orthorhombic AlIn2N3 (#71), cell parameters taken from Sc2AlN3 | HSE | calculated lowest direct band-gap energy E_dir 2.965 eV
Heusler LiNi2Sn | GGA-PBEsol | incompressibility 126 GPa
tetragonal zircon BiO4V (#141), at 3 GPa | GGA-PBEsol | relative change in volume ΔV/V0 -2.340 %
monoclinic AsHgInS3 (#9) | GGA-PBE | mean atomic volume 26.6 Å³ per atom
orthorhombic CNNbW (#25), -1.5% isotropic strain within the (010) plane | rev-vdW-DF2 | mean atomic volume 10.5 Å³ per atom
trigonal Ga6S2Se3Te (#150), -3.6% isotropic strain within the (0001) plane | HSE06@PBE | calculated lowest direct band-gap energy E_dir 2.291 eV
SnGeSi2O8 (P2/m) | GW (G₀W₀@PBEsol) | calculated lowest direct band-gap energy E_dir 4.226 eV
CSi7 (Pm) | r²SCAN | mean atomic volume 17.3 Å³ per atom
WC-type VN (P-6m2) | GGA-PBE | minimum optical phonon frequency ω_min at the Γ point (imaginary modes negative) 544.9 cm⁻¹
monoclinic Se5Te (#5), +3% isotropic strain within the (010) plane | PBE+D3(BJ) | mean atomic volume 26.5 Å³ per atom
monoclinic P3TaVW (#8) | r²SCAN | mean atomic volume 14.6 Å³ per atom
monoclinic AgAu (#6) | r²SCAN | density of states within about 0.2 eV of the Fermi energy 0.241 states/eV per atom
fcc Al | PBEsol+D3 | elastic tensor component C44 43.73 GPa | polycrystalline Poisson's ratio ν (Hill average) 0.306 | polycrystalline longitudinal sound velocity 7.034 km s⁻¹ | speed of sound (shear waves, polycrystal) 3.719 km s⁻¹ | θD from the mean sound velocity 492.0 K; vs lab value: C44 28.5 GPa (fcc), Poisson's ratio 0.34 (face-centered cubic), longitudinal speed of sound 6.36 km/s (polycrystal, commercial purity foil, ultrasonic velocity), transverse speed of sound 3100 m/s, or 3.1 km/s (fcc, 293 K), Debye temperature 385 K (calorimetric)
orthorhombic ordered Na0.5Li0.5MgF3 (#38), at 2.5 GPa | HSE06@PBE | calculated lowest direct band-gap energy E_dir 9.652 eV
rhombohedral ordered Zn0.5Cd0.5Ga0.5Al1.5O4 (#160) | r2SCAN+D3(BJ) | ΔHf -2.59 eV/atom
monoclinic Si2Ta3W (#5), strained +1.2% in shear between [001] and [010] | r²SCAN | density of states within about 0.4 eV of the Fermi energy 0.574 states/eV per atom | total energy per atom referenced to zero strain 0.892 meV per atom | shear stress τ 1.517 GPa
tetragonal CoPtSi2W8 (#89) | GGA-PBEsol | mean atomic volume 14.6 Å³ per atom
monoclinic HfLi2O3 (#15) | GGA-PBEsol | mean atomic volume 9.8 Å³ per atom
hexagonal NiTi (#187), at 7.5 GPa | WC | mean atomic volume 12.5 Å³ per atom; vs lab value: NiTi (P21/m) at ambient pressure: volume 13.73 Å³/atom (diffraction)
cubic perovskite F3RbZn, +1% isotropic strain within the (110) plane | PET-OMAD-S (machine-learned potential) | mean atomic volume 14.0 Å³ per atom; vs lab value: unstrained F3RbZn (P63/mmc): volume 14.50 Å³/atom (diffraction)
TiO2 (P3221) | GFN1-xTB (tight binding) | ΔE relative to P3121 0.00 meV per atom
tetragonal CCo4NNi4 (#123) | GGA-PBEsol | total magnetic moment per atom 0.80 μB per atom
monoclinic Al10Co3PtRh (#6), (001) plane strained biaxially by +2.25%, remaining dimensions unchanged | PET-OMAD-S (machine-learned potential) | total energy per atom referenced to zero strain 13.29 meV per atom | average in-plane stress (tensile positive) 5.775 GPa
orthorhombic C3NTa2W2 (#42), -3% isotropic strain within the (001) plane | rSCAN | density of states within about 0.2 eV of the Fermi energy 0.339 states/eV per atom